According to DFT-r2SCAN, InScY6N8 [P2/m] (ε_biax = -0.5% in the (100) plane) has an atomic volume of 13.9 A^3/atom. According to PET-OMAD-S (machine-learned potential), Ga7Ge5 [Cm] (remark: doubtful) has a K_0 of 74 GPa. According to EAM (force field), PdPtFe6 [C2/m] (ordered, space group C2/m) has an isotropic aggregate V_S of 1.996 km s⁻¹ and a θ_D^el of 290.2 K. According to DFT (LDA), bromoform (CHBr3) [P63] (at 4.5 GPa) has an atomic volume of 17.9 A^3/atom. At the DFT-PBEsol level, Cs2MnF6 [P-3m1] (-1% biaxial strain in the (0001) plane) (remark: doubtful) shows a direction-averaged hole mass m_h (harmonic mean) of 8.728 m₀. At the LAK level, Bi5As4Te [Immm] (at 3 GPa) shows a DOS within ~0.2 eV of E_F of 0.333 states/eV per atom. According to WC, Ni9PtFeMn [P4mm] (ε_biax = -3.6% in the (001) plane) has a DOS within ~0.4 eV of E_F of 1.148 states/eV per atom, a spin polarisation of the electronic states near the Fermi level of -30.82 % and a highest spin magnetic moment among all atomic sites of 3.183 μ_B. According to DFT-r2SCAN, Zr2Pd2InBi [I-42d] (remark: doubtful) has a m_e* of 0.57 m₀. At the DFT-r2SCAN level, pavonite (Bi3AgS5) (+3% biaxial strain in (100), no Poisson relaxation) shows a nearest-neighbor distance averaged over all atoms of 2.647 Å, a shortest center-to-vertex distance in the S coordination polyhedron of 2.526 Å and a maximum first-shell S–neighbour separation r_max of 3.129 Å. According to WC, ramsdellite titanium dioxide (-2.4% strain applied along the [001] axis) has a theoretical E_g (direct) of 2.656 eV. Measurements on unstrained TiO2 (anatase, I41/amd) find a smallest direct gap of 3.98 eV (experiment quoted from earlier work). At the DFT-PBEsol level, Rb2I3BrF2 [I4mm] shows a m_e* of 0.34 m₀. At the DFT-r2SCAN level, SnSi4O9 [C2] (at 6 GPa) shows a theoretical E_g (direct) of 3.677 eV. At the PET-OMat-S (machine-learned potential) level, Ga4Ir3Co [Im-3m] shows an E_f of -0.34 eV/atom. At the DFT-PBEsol level, IrFe2B3 [R32] (remark: without LO-TO splitting) shows a highest Γ-point phonon frequency of 674 cm^-1. At the PET-OMat-S (machine-learned potential) level, w-indium nitride (ε_biax = +1.5% in the (0001) plane) shows a softest optical mode frequency at q = 0 (negative if unstable) of 90.64 cm^-1. According to SevenNet-0 (machine-learned potential), Ni8Pt2Co [C2/m] has a K_0 of 279 GPa. According to HISS, Au2Mn [I4/mmm] has a theoretical band gap E_g of 0.00 eV. According to r²SCAN+D3(BJ), fluorosilane [P21/c] (remark: doubtful) has a direction-averaged hole mass m_h (harmonic mean) of 2.340 m₀. According to DFT (LDA), MoTiS4 [P-6m2] has a DOS within ~0.2 eV of E_F of 0.282 states/eV per atom. At the DFT-r2SCAN level, Cu2NiTi [P21/m] (+1% biaxial strain in (001), no Poisson relaxation) shows a DOS within ~0.2 eV of E_F of 0.602 states/eV per atom, a strain energy per atom of 2.884 meV atom⁻¹ and a mean in-plane stress σ_∥ (positive = tensile) of 3.625 GPa. At the vdW-DF3-opt1 level, NiAs-type niobium monosulfide shows a DOS within ~0.2 eV of E_F of 0.684 states/eV per atom and a ⟨v_F⟩ of 5.297 10⁵ m/s. According to DFT-PBEsol, MnLiPO5 [P-1] has a highest spin magnetic moment among all atomic sites of 2.438 μ_B. According to DSH, GaBr2 [Cm] (on the lattice of GaI2) has a theoretical band gap E_g of 5.82 eV. According to MACE-MPA-0 (machine-learned potential), Zr7Sc [Immm] has an isotropic shear modulus μ (Hill approximation) of 35.58 GPa, an E_VRH of 93.12 GPa, a Poisson's ratio (Voigt–Reuss–Hill average) of 0.309, a v_L (polycrystal) of 4.606 km s⁻¹, an isotropic aggregate V_S of 2.424 km s⁻¹ and a θ_D^el of 282.0 K.